DFT results

compound	symmetry	theory	enthalpy of formation [eV atom⁻¹]	experimental value
monoclinic Gd₂MoO₆	-	r²SCAN+U+rVV10	-3.12	-
In2GeSe2	P-3m1	r²SCAN+rVV10	-0.52	-
tetragonal Cd₃BeSe₄	I-42m, no. 121	HSE06	-0.78	-
monoclinic HfV₃O₉	P2₁/c, no. 14	r²SCAN+U	-2.69	-
hexagonal Mn₂V₃O₈	P6₃mc, no. 186	r²SCAN	-2.44	-
orthorhombic BaSn	Cmcm, no. 63	r²SCAN	-0.85	-
Pd9Si2	Pnma	PBEsol	-0.48	-
orthorhombic Zr₃PbO	Cmcm, no. 63	r²SCAN	-1.25	-
rhombohedral As₂Te₃	-	r²SCAN+rVV10	0.01	As2Te3 (C2/m): formation enthalpy = -38 kJ/mol
Ca2P2S6	P21/c	r²SCAN	-1.25	-
Zr5Pb3	P63/mcm	PBEsol	-0.33	formation enthalpy = -404 kJ/mol, or -0.524 eV per atom (give or take 0.032, by direct synthesis calorimetry)
monoclinic Bi₈CoIn₃Nb₄O₂₈	P2, no. 3	r²SCAN	-1.93	-
BaCeO3	Pm-3m	r²SCAN+rVV10	-3.43	BaCeO3 (perovskite, Pnma): formation enthalpy = -1688.6 kJ/mol, or -3.5002 eV/atom (powder, 298 K, solution calorimetry)
orthorhombic TbWB₄	Pbam, no. 55	r²SCAN	-0.65	-
MgZn2Se3	Cc	HSE06	-1.04	-
CoNiSi4	P4/mmm	r²SCAN	-0.42	-